At the PBEsol level, a (100) film of SrSnP (about 9 Å thick (on the ordered crystal's own axes), with Bi for the outermost Sn) (remark: doubtful) shows a density of states within about 0.2 eV of the Fermi level of 0.366 states/eV per atom. According to HSE06@PBE, a 2D slab of Ga₂TeSe (P6₃mc, #186) (2L) has a calculated band gap of 1.65 eV. As measured, GaTe0.5Se0.5 (alloy, monoclinic, C2/m) has a band gap of 1.8 eV (nanostructure, photoluminescence). According to r2SCAN, the (100) surface of NiCu6 (C2/m) (4.1 Å film) has a mean distance to the nearest neighbour of 2.438 Å, a distance between the film's outermost nuclei of 3.286 Å and a shortest distance between two atoms of 2.413 Å. At the PBE level, a sheet of SnSe2 shows a lattice constant a of 3.869 Å and a height between the outermost atoms of 3.193 Å. At the PBE level, cubic double perovskite strontium aluminum tantalate shows a static dielectric constant of 26.9. Experiment gives Sr2AlTaO6 (Fm-3m) a static permittivity of 12. According to PBE+D3, a sheet of Sn4SeS7 (P3m1) (2 layers) (remark: doubtful) has an electron affinity of 5.30 eV. According to SevenNet-l3i5 (machine-learned potential), β-quartz GeO2 (P6222) has a formation energy of -1.56 eV/atom. Experiment gives GeO2 (P3121) a formation enthalpy of -550 kJ/mol (298 K, thermochemical tables). According to BLYP, a N_P center in CuAu-ordered Ga₂PAs (P4̄m2, #115) (x_N = 12.5%) has a calculated gap between filled and empty levels of 0.000 eV.